compound	space group	functional	volume [Å³/atom]	observed
C4H8S2Br2	C2, no. 5	r²SCAN+D4	13.5	-
ZrWCo4Ga2	I41/amd	r²SCAN	13.2	-
Li2HgCl4	I-4, no. 82	r²SCAN+rVV10	23.8	-
Cu2InGaS4	I-4, no. 82	r²SCAN	19.9	-
KAlS2	I-42d	r²SCAN+rVV10	24.5	-
LiCaP	Pnma, no. 62	r²SCAN	19.0	-
cesium silver bismuth iodide	P-3m1, no. 164	r²SCAN+rVV10	42.5	-
NOCl	Pnma	HSE06+D3	21.4	-
K4AsI	I41/amd	r²SCAN	44.4	-
Ba2CaTeO6	Fm-3m, no. 225	GGA-PBE	15.3	-
KAg3Bi2O6	C2, no. 5	r²SCAN	17.9	-
UO2(OH)2·H2O	Ima2, no. 46	r²SCAN+rVV10	10.2	-
Mn2SeI2	I-4m2, no. 119	r²SCAN	34.0	-
SrLaNiO4	Cmmm	r²SCAN	12.9	-
NaLuAg6O8	Pm-3, no. 200	r²SCAN	13.3	-
lutetium cobaltite perovskite	Pnma, no. 62	GGA-PBE	10.2	volume 10.01 Å³/atom (diffraction)
CsAuBr2	I4/mcm, no. 140	r²SCAN+rVV10	36.7	-
Cs2SnSb2S6	P-3, no. 147	r²SCAN+rVV10	30.1	-
Cs2CrI2Cl2	Cmce	GGA-PBE	40.5	-
lithium zinc arsenide	P63mc, no. 186	r²SCAN+rVV10	16.4	-
YbB6	Pm-3m	r²SCAN	9.9	-
SrNbS2	C2/c, no. 15	r²SCAN	21.4	-
Cu2CdS2	C222, no. 21	r²SCAN	21.4	-
CdAs2	Pna21	r²SCAN+rVV10	27.0	-
MnCrF4	I4/mcm	r²SCAN+rVV10	11.6	-
LaRhAgSn2	P4/nmm, no. 129	r²SCAN	23.2	-
murdochite-type PbCu6O8	-	r²SCAN	13.2	-
barium zincate	I-42d, no. 122	HSEsol	15.3	BaZnO2 (P3121): volume 16.84 Å³/atom (diffraction)
half-Heusler LiMgBi	-	GGA-PBE	26.5	-
nickel chloride	R-3m, no. 166	GGA-PBE	23.5	volume 20.31 Å³/atom (diffraction)
Cu4Hf3O8	R-3m	r²SCAN	13.9	-
HgTa3Te6	P-3m1, no. 164	r²SCAN+rVV10	27.8	-